formula, space group, case, functional, computed band gap Eg [eV], measured
WNi8, #139, -2.4% uniaxial strain along [100], GGA-PBEsol, 0.00, -
BaSrCa2Se8, P422, on the lattice of BaSrCa2Te8, HSE06, 1.62, -
ordered Sn0.5Ge0.5, #51, -, HSE06, 0.00, -
Sb2STe2, P2/m, +2% uniaxial strain along [010], B3PW91, 0.79, -
A15 Mo3Pt, Pm-3n, at 10 GPa, HSE12s, 0.00, "Mo3Pt (A15, Pm-3n) at ambient pressure: band gap 0 eV (a metal, no gap)"
red lead, #55, -0.5% biaxial strain in the (001) plane, HSE06, 2.02, "unstrained Pb3O4 (red lead, P42/mbc): band gap 2.14 eV"
Mg3Y2CuAu, C2, C2 order, HSE06, 0.00, -
Mg3Sn2S2Te3, R3m, -, HSE06, 0.31, -
Zr3Pd3Al2Ga, #40, -, GGA-PBEsol, 0.00, -
Cl, Cmce, at 6 GPa, GW (G0W0 from HSE06), 5.57, -
WZ indium phosphide, -, -1.6% biaxial strain in the (10-10) plane, HSE06, 1.56, "InP (P63mc): band gap 1.42 eV (nanostructure, 300 K, photoluminescence)"
tetraphosphorus nonasulfide, #14, -1% uniaxial strain along [100], DD-r2SCANH, 4.13, -